Computed values

We ran PBE+U on double perovskite La2CoIrO6 and found that its unit-cell parameter a is 5.519 Å, its b lattice parameter is 5.871 Å, its length of lattice vector c is 9.619 Å and its conventional unit cell angle β is 124.7 deg. Experiment gives it a = 5.582, b = 5.677 Å (295 K, powder X-ray Rietveld refinement in P21/n, on the paper's own axes).
When ScAlSi [No. 187] is calculated with GGA-PBEsol, the average volume per atom is 17.4 A^3/atom.
When LiCaIn2 [F-43m] is calculated with RPBE (remark: without LO-TO splitting), the highest Γ-point phonon frequency is 246 cm-1.
We ran GGA-PBE on Mo6C5 [No. 12] and found that its average volume per atom is 11.4 A^3/atom.
We ran GGA-PBE on ZrSiO4 [F-43m] (remark: without LO-TO splitting) and found that its highest Γ-point phonon frequency is 1034 cm-1. As measured, ZrSiO4 (zircon, tetragonal, I41/amd) has a highest zone-centre phonon of 1008 cm⁻¹ (Raman spectroscopy).
When GeSi2O6 [No. 5] is calculated with rSCAN, the calculated bandgap energy is 5.24 eV.
When Ti3GeO8 [No. 65] (biaxially strained by -2.4% in the (010) plane) is calculated with rigid-ion Morse (force field), the average volume per atom is 9.8 A^3/atom.
When EuZnSi2 [No. 141] is calculated with PBE+U, the unit-cell parameter a is 4.191 Å and the length of lattice vector c is 36.07 Å.